DFT results

With the study of a defect (r2SCAN, against HSE06's band edges), we obtain for an interstitial Cl atom (Cl_i) in α-SrSiO3 a defect's formation energy in mid-gap, under the growth that favours it of 1.07 eV and an interstitial's formation energy in mid-gap, from its element of -0.18 eV. With r2SCAN+U, we obtain for the (100) facet of Ba8HfTi7O24 (#107) (on: anion) an adsorption energy of H on an anion of 0.39 eV. With r²SCAN, we obtain for Pd4Au3Al (#139) a density of 13.81 g/cm³, an energy above competing phases of 8 meV/atom, a cohesive energy of 4.15 eV/atom and a states at Fermi level of 0.18 per eV per atom. Calculations on Dy2Te5O13 (#2) with r2SCAN+rVV10 yield a density of 6.47 g/cm³ and an energy above competing phases of 7 meV/atom. With r2SCAN+rVV10, we obtain for K2Li2SnTe4 (Fmm2) a density of 4.26 g/cm³, an energy above competing phases of 7 meV/atom and a cohesive energy of 3.01 eV/atom. With r2SCAN+rVV10, we obtain for HoAuSeS (P3m1) a formation energy of -1.30 eV per atom. With r2SCAN+rVV10, we obtain for defect chalcopyrite CdGa2Te4 (I-4) a magnetic moment of 0.00 μB per atom. Experiment gives Re2N (P63/mmc) a bulk modulus of 401 GPa (powder, experimental bulk modulus from cited work). Calculations on Re2N (#194) with r²SCAN yield a bulk modulus of 420 GPa. With r²SCAN, we obtain for the (130) facet of ThHf2N4 (#63) a surface energy of 1.34 J/m². Calculations on the (211) surface of W2Si (I4/mcm) with r²SCAN yield a surface energy of 2.57 J/m². With r2SCAN+rVV10, averaged at 300 K, we obtain for scheelite-type BaWO4 a mean hole mass of 4.29 mₑ. Calculations on the (11-20) surface of CdGaAsS (R3m) with r2SCAN+rVV10 yield a semilocal electron affinity of 4.43 eV and a semilocal ionisation energy of 5.46 eV.